First-principles data

formula & space group & system & functional & remark & result & expt. \\
\hline
Rb$_2$MgAlGe$_2$ & P$\bar{4}$m2 & - & DFT (PBEsol) & - & atomic volume 28.4 Å^3/atom & - \\
AlIrTa$_2$O$_8$ & P2 & (021) slab & r2SCAN meta-GGA & may be polar & surface energy 1.69 J m-2 & - \\
Zr$_2$CuSb$_3$ & P2$_1$/m & spin polarization neglected & r2SCAN meta-GGA & - & density 7.50 g/cm3; E$_{coh}$ per atom 4.34 eV/atom; electronic density of states at the Fermi level N(E$_F$) 0.347 per eV per atom & - \\
MgIn$_2$ & I4/mmm & (102) slab & r2SCAN+rVV10 & - & surface energy 0.53 J m-2 & - \\
GeSi$_{19}$C$_{20}$ & Pm & (010) slab & band alignment (HSE06, as a correction to r2SCAN+rVV10) & - & CBM energy above the H⁺/H₂ level at pH 7 (HSE06) 0.96 eV; OER driving force of photogenerated holes at pH 7 from HSE06 0.92 eV; HSE06 limiting driving force for water splitting at pH 7 on the most stable surface 0.92 eV & - \\
AcThB4C2 & R-3m & (10-14) surface & r2SCAN meta-GGA & - & surface energy 1.40 J m-2 & - \\
NbGaSi & Fdd2 & (110) slab & r2SCAN meta-GGA & - & workfunction 4.40 eV & - \\
In$_7$Zr$_{10}$N$_{15}$ & P$\bar{3}$m1 & - & DFT (PBEsol) & - & atomic volume 15.1 Å^3/atom & - \\
Cu$_4$AgAu$_3$ & I4/mmm & (100) slab & r2SCAN meta-GGA & - & surface energy 1.27 J m-2 & - \\
K2Sc6Te9 & P-62m & (0001) surface & DFT (PBEsol) & - & workfunction 1.24 eV & - \\
Dy$_2$CF$_2$ & R$\bar{3}$m & - & r2SCAN+rVV10 & - & relative area of the {0001} form in the equilibrium morphology 77 % & - \\
LiBaCaNbO$_5$ & P4/nmm & (112) slab & r2SCAN meta-GGA & - & surface energy 0.75 J m-2 & - \\
Ni$_3$IrAs$_3$Se$_5$ & P1 & (100) slab, slab: large & the study of adsorption in BEEF-vdW (on RPBE's structures) & - & BEEF-vdW error estimate for E$_{ads}$(H) 0.08 eV; BEEF-vdW error estimate for E$_{ads}$(S) 0.14 eV; BEEF-vdW ensemble uncertainty in the adsorption energy difference between H and S 0.16 eV & - \\
CaAu$_5$Al & I$\bar{4}$m2 & (211) slab & r2SCAN meta-GGA & - & surface energy 0.90 J m-2 & - \\
zinc indium selenide & Fd$\bar{3}$m & - & HSE06 hybrid DFT & - & calculated smallest direct gap 1.32 eV; calculated E$_{gap}$ with SO coupling 1.11 eV & ZnIn2Se4 (I-4): band gap = 1.82 eV; ZnIn2Se4 (alloy, I-42m): smallest direct gap = 1.82 eV \\
Sc3C2Cl & P-3m1 & (0001) surface, another cut & r2SCAN+rVV10 & may be polar & surface energy 1.36 J m-2 & - \\